Simulation summary

| crystal | symmetry | theory | mean atomic volume [Å3/atom] | expt. |
|---|---|---|---|---|
| trigonal GaRh₃Sc₂ | P3̄m1 | r²SCAN | 15.4 | - |
| Rb2CdSnTe4 | I-42m | r²SCAN+rVV10 | 35.9 | - |
| orthorhombic Sr₄AsNTe | Cmcm | r²SCAN+rVV10 | 29.4 | - |
| monoclinic C₆H₈NO₃P | P2₁ | r²SCAN+rVV10 | 9.4 | volume = 9.73 Å³/atom (200 K, diffraction) |
| antiperovskite PbSc₃B | - | r²SCAN | 20.4 | volume = 19.75 Å³/atom (diffraction) |
| hexagonal Np₂Sb | P6₃/mmc | r²SCAN | 22.0 | - |
| Y2IrSn | P4/mmm | r²SCAN | 23.4 | - |
| monoclinic Ga₃InAu | P2₁/m | r²SCAN | 20.4 | - |
| cubic OsRa₂O₆ | Fm3̄m | r²SCAN | 16.5 | - |
| Ba3Au4Sb2 | C2/m | r²SCAN+rVV10 | 29.7 | - |
| rhombohedral ordered Cs₀.₅K₀.₃₇₅Na₀.₁₂₅F | R3̄m | r²SCAN | 21.9 | - |
| monoclinic OsLiO₄ | P2/c | r²SCAN | 10.9 | - |
| rhombohedral CrSbS₂ | R3̄m | r²SCAN | 21.0 | - |
| monoclinic CeTl₂GeS₄ | P2/m | r²SCAN+rVV10 | 25.4 | - |
| cubic PtLaSr₂O₆ | Fm3̄m | r²SCAN | 15.3 | - |
| rhombohedral ordered AgIn₀.₅Ga₀.₅ | R3m | r²SCAN | 18.9 | - |